First-principles data

Formula, Space group, Case, experiment, Functional, Remark, Result
CuInSb, "P4/nmm, No. 129", -, -, r²SCAN, -, electronic density of states near the Fermi level (within about 0.2 eV) 0.385 states/eV per atom; direction-averaged Drude plasma frequency 7.228 eV; ρ0λ averaged over transport directions 11.26 10⁻¹⁶ Ω m²; in-plane ρλ product 10.56 10⁻¹⁶ Ω m²; product of resistivity and electron mean free path along the c direction 12.97 10⁻¹⁶ Ω m²
K2LiBi, "Cmcm, No. 63", -, -, GGA-PBEsol, -, me* 0.09 m_0
TiAuAl, "F-43m, No. 216", -, -, mTASK, -, hole effective mass mh* harmonically averaged over directions 1.428 m_0
LiAlO2, "I-42d, No. 122", -, -, mBJ, -, calculated lowest direct bandgap 7.469 eV
K2NaAgO2, P-4m2, -, -, WC, -, mixing enthalpy with respect to P4/nmm KNaO and P4/nmm KAgO 3.262 meV atom⁻¹
LiRh2Ga, "Fm-3m, No. 225", -, -, GGA-PBEsol, -, formation energy from the elements -0.50 eV per atom
Zr3Mn2Pd, P4/mmm, -, -, HSE06, -, wavenumber of the lowest-lying optical phonon at the Brillouin zone centre (negative if imaginary) 88.69 1/cm
VNbCN, "I41md, No. 109", -, -, mBEEF, -, formation energy from the elements -0.75 eV per atom
RbCdIrI3BrCl2, "P1, No. 1", -, -, GGA-PBEsol, -, ⟨ε∞⟩ 4.180; mean long-wavelength refractive index 2.044
cubic CaSiO3 perovskite, "Pm-3m, No. 221", +1% uniaxial strain along [001], -, HSE06, without LO-TO splitting, highest optical phonon frequency at Γ 749 1/cm
GaAl2Sb3, I-4m2, at 1.5 GPa, -, PET-OMat-S (machine-learned potential), -, V/N 29.3 Å³/atom
In5Al2Sb7, "R3m, No. 160", -, -, GGA-PBEsol, -, wavenumber of the lowest-lying optical phonon at the Brillouin zone centre (negative if imaginary) 20.78 1/cm; Tr(κL)/3 at 300 K 9.053 W m⁻¹ K⁻¹; phonon thermal conductivity perpendicular to the c-axis at 300 K 9.831 W m⁻¹ K⁻¹; lattice thermal conductivity parallel to c (300 K) 7.499 W m⁻¹ K⁻¹; mean κ_lat of the monoisotopic crystal at T = 300 K 9.109 W m⁻¹ K⁻¹
WSTe, "R3m, No. 160", -1% biaxial strain in the (0001) plane, -, HSE06+D3(BJ), -, calculated electronic band gap 1.11 eV
RbKZnSn, "P21/m, No. 11", "+3.6% biaxial strain in the (001) plane, other dimensions held", -, GGA-PBEsol, -, wavenumber of the lowest-lying optical phonon at the Brillouin zone centre (negative if imaginary) 37.90 1/cm
Sr2LiO2Br, "R-3m, No. 166", -, -, r²SCAN+D4, without LO-TO splitting, highest optical phonon frequency at Γ 817 1/cm
α-Sn, "Fd-3m, No. 227", -1.2% biaxial strain in the (001) plane, unstrained Sn (Fd-3m): volume 34.19 Å³/atom (diffraction), HSE06, -, V/N 34.7 Å³/atom
CsRbPbZn2S4, "Cm, No. 8", -, -, GGA-PBEsol, -, formation energy from the elements -0.91 eV per atom
CsB2NbO6, "R-3m, No. 166", -, -, r²SCAN, -, static dielectric constant 10.9
Ca3Ga2O6, I4/mmm, at 6 GPa, -, r²SCAN, -, V/N 11.7 Å³/atom
MgVI4, "P2/m, No. 10", -, -, SCAN0, -, net magnetic moment μ 0.50 μB per atom
L12 Pt3Ag, "Pm-3m, No. 221", +0.8% uniaxial strain along [001], -, r²SCAN, doubtful, electronic density of states near the Fermi level (within about 0.2 eV) 0.884 states/eV per atom
RhPtAl2, Cmmm, -, -, HSEsol, -, calculated electronic band gap 0.00 eV
CdZnSnSe4, I-4, -1% biaxial strain in the (001) plane, -, r²SCAN, -, static dielectric constant 10.4
ZnPd3, "I4/mmm, No. 139", -, -, GGA-PBEsol, -, V/N 14.2 Å³/atom
ordered FrMnBr2.5Cl0.5, "Amm2, No. 38", -, -, r²SCAN+rVV10, not the ground state; doubtful, hole effective mass mh* harmonically averaged over directions 1.352 m_0
RbVBr3, "P63/mmc, No. 194", -, volume 29.85 Å³/atom (diffraction), r²SCAN, not the ground state, V/N 31.0 Å³/atom
rock-salt NaCl, -, +0.8% biaxial strain in the (110) plane, unstrained NaCl (Fm-3m): volume 22.43 Å³/atom (diffraction), PET-OMAD-S (machine-learned potential), -, V/N 22.3 Å³/atom
Fe2Pd3Cu, "P4/mmm, No. 123", -, -, PBEsol+DMFT, -, largest paramagnetic-state d-shell local moment at long times 2.836 μB; highest instantaneous on-site magnetic moment of the d electrons 2.968 μB
ordered BiSbSe0.5S0.5Te2, "P2/m, No. 10", -, -, r²SCAN+D3(BJ), without LO-TO splitting, highest optical phonon frequency at Γ 187 1/cm
K2ZnGeCl6, "R3, No. 146", +1.5% biaxial strain in the (10-10) plane, -, PET-OMAD-S (machine-learned potential), -, V/N 31.1 Å³/atom
CdAs2, I4122, -0.8% uniaxial strain along [001], -, LDA, -, wavenumber of the lowest-lying optical phonon at the Brillouin zone centre (negative if imaginary) 48.22 1/cm
MgAgZn4Al6, "C2/m, No. 12", -, -, GGA-PBEsol, -, V/N 16.0 Å³/atom